Within r2SCAN+SOC, InCuHgSiS4 in I-4, no. 82 is found to have a cell volume per atom of 21.6 Å³ per atom.

D022 titanium trialuminide was studied in r2SCAN, where its cell volume per atom equals 15.6 Å³ per atom.

Within PET-OMAD-S (machine-learned potential), Ir3Ga in I4/mcm, no. 140 is found to have a cell volume per atom of 14.0 Å³ per atom.

In3Al2N4Sb in Imm2 was studied in HSE06, where its cell volume per atom equals 17.6 Å³ per atom.

Ir5Ni in P4/mmm, no. 123 was studied in HSE12s, where its cell volume per atom equals 13.3 Å³ per atom.

Within HSE06, LuTi2AlGa3 in Fmm2, no. 42 is found to have a cell volume per atom of 17.4 Å³ per atom.

Cs2SrZn2Se3S in Cm was studied in PET-OMat-S (machine-learned potential), where its cell volume per atom equals 31.7 Å³ per atom.

Within AM05, L21 VCo2Al is found to have a cell volume per atom of 11.5 Å³ per atom.

RbLi2ScP2 in P-3m1 was studied in PBEsol, where its cell volume per atom equals 20.3 Å³ per atom.

Cu2AuZn3 in P4/mmm, no. 123 was studied in LDA, where its cell volume per atom equals 12.9 Å³ per atom.

Within PBEsol, KCuCdS2 in Cmme, no. 67 is found to have a cell volume per atom of 23.6 Å³ per atom.

Within PET-OMat-S (machine-learned potential), Zr4CoPd in I422 is found to have a cell volume per atom of 19.4 Å³ per atom.

NiAs-type IrSn in P63/mmc (at 3 GPa) was studied in r2SCAN+SOC, where its cell volume per atom equals 19.1 Å³ per atom. As measured, IrSn (P63/mmc) at ambient pressure has a volume of 19.05 Å³/atom (diffraction).

Within LDA, SrTaPt in P4/nmm, no. 129 is found to have a cell volume per atom of 24.3 Å³ per atom.

YNi6P4 in P-6m2 was studied in PBEsol, where its cell volume per atom equals 12.0 Å³ per atom.

Sn3SeS in Cmcm was studied in r2SCAN, where its cell volume per atom equals 26.9 Å³ per atom.

Within r2SCAN+D4, Ag3SO4F in P-43m, no. 215 is found to have a cell volume per atom of 13.7 Å³ per atom.

Within PET-MAD-S 1.6 (machine-learned potential), ZnHfN2 in I-42d, no. 122 (+2.4% (001) biaxial strain) is found to have a cell volume per atom of 13.5 Å³ per atom.

LiGeP in R3m, no. 160 was studied in PBEsol, where its cell volume per atom equals 18.5 Å³ per atom.

Within LDA, Mg3NBi in Pm-3m (at 15 GPa) is found to have a cell volume per atom of 14.6 Å³ per atom.

Within PBEsol, GeSi5 in P3m1, no. 156 (-0.75% (0001) biaxial strain) is found to have a cell volume per atom of 20.2 Å³ per atom.

Within r2SCAN, WPtAg in P4/nmm is found to have a cell volume per atom of 16.0 Å³ per atom.

Within SG4, SrIrZn2 in R3m (-3% biaxial strain in the (0001) plane) is found to have a cell volume per atom of 20.8 Å³ per atom.

MgS2O6 in R3, no. 146 was studied in r2SCAN+D3(BJ), where its cell volume per atom equals 13.7 Å³ per atom.